DFT results

## La4SnS3 (I4/mmm, tetragonal)
r²SCAN+D3(BJ) results
mean atomic volume: 27.9 Å3/atom

## W3N2 (R-3m, rhombohedral)
MS-PBEl results
mean atomic volume: 11.3 Å3/atom

## Li3CeBi2 (P-3m1, trigonal)
DFT (PBEsol) results
mean atomic volume: 23.0 Å3/atom
experimental value: volume 23.63 Å³/atom (200 K, diffraction)

## InSn (Pm-3m, cubic)
r2SCAN meta-GGA results
mean atomic volume: 27.1 Å3/atom

## Ca3NF3 (Pm-3m)
r2SCAN meta-GGA results
mean atomic volume: 15.7 Å3/atom

## Y2SnAlC (P4/mmm)
r2SCAN meta-GGA results
mean atomic volume: 20.3 Å3/atom

## YNbSe4 (C2/c, monoclinic), -1% (010) biaxial strain
DFT (PBEsol) results
mean atomic volume: 23.6 Å3/atom

## Ti2PdAl3 (R-3m)
r²SCAN+D3(BJ) results
mean atomic volume: 15.5 Å3/atom

## MAX-phase V2CGe
r2SCAN meta-GGA results
mean atomic volume: 11.7 Å3/atom

## Nb5Sn (P2/m, monoclinic)
r²SCAN+rVV10+SOC results
mean atomic volume: 18.4 Å3/atom

## AlInGa2Sb3As (Cm)
HSE06 hybrid DFT results
mean atomic volume: 28.8 Å3/atom

## TiWB (Cmcm, orthorhombic)
DFT (PBEsol) results
mean atomic volume: 12.0 Å3/atom

## Li2MgCdN2 (R3m, rhombohedral)
r2SCAN meta-GGA results
mean atomic volume: 11.3 Å3/atom

## Ir4Pd2In5Ga (I4/mmm, tetragonal)
DFT (PBEsol) results
mean atomic volume: 16.3 Å3/atom

## BaGeSb (P-6m2)
PBEsol+D3(BJ) results
mean atomic volume: 30.1 Å3/atom

## Ag3CuAu2Sn2 (Amm2, orthorhombic)
SevenNet-0 (machine-learned potential) results
mean atomic volume: 18.8 Å3/atom